How well do first-principles methods describe CeZn2 (Imma)?

Volume
- calculated, PBE: 20.99 Å³/atom
- calculated, r²SCAN: 21.19 Å³/atom
- expt.: 21.93 Å³/atom (diffraction)